Calculated properties

Nb1 Sb1 Zr2 (#123); PET-OMat-S (machine-learned potential); E_f -0.38 eV/atom
Ga2 Hf7 O6 (#12); DFT (PBEsol) (remark: doubtful: two programs disagree under PBEsol); E_f -2.25 eV/atom
Be1 Ca3 Ge6 (#6); r2SCAN meta-GGA; average volume per atom 22.6 Å³ per atom
bromoform (CHBr3) (#173); SevenNet-l3i5+D3(BJ) (machine-learned potential); average volume per atom 23.9 Å³ per atom
Cd1 Mg1 O6 Zn4 (#143); MACE-MPA-0 (machine-learned potential); Voigt–Reuss–Hill shear modulus 33.90 GPa; Hill-averaged Young's modulus 92.60 GPa; second-order elastic constant C11 162.7 GPa; second-order elastic constant C12 96.32 GPa; second-order elastic constant C13 85.85 GPa; second-order elastic constant C33 174.1 GPa
Ag1 Pd1 Sn6 (#2); DFT (PBEsol); ρ_calc 8.052 g cm⁻³; ⟨dNN⟩ 2.749 Å; lattice parameter a 4.438 Å; lattice constant b 6.520 Å; unit cell dimension c 6.859 Å; average nearest-neighbor distance at the 6-coordinate Ag site 2.888 Å
Fe5 Mn2 Ni3 (#10); r2SCAN meta-GGA (remark: doubtful: it includes the strain energy of another functional's geometry); E_f 0.16 eV/atom
anti-La2O3-type magnesium nitride, -1.5% biaxial strain in the (11-20) plane; HSE06 hybrid DFT; calculated direct gap Eg,dir 2.950 eV; harmonic mean of the directional hole effective masses 0.483 m0; E_strain 3.485 meV per atom; mean biaxial stress (tension positive) -3.321 GPa; vs measured: unstrained Mg3N2 (Ia-3): band gap 2.8 eV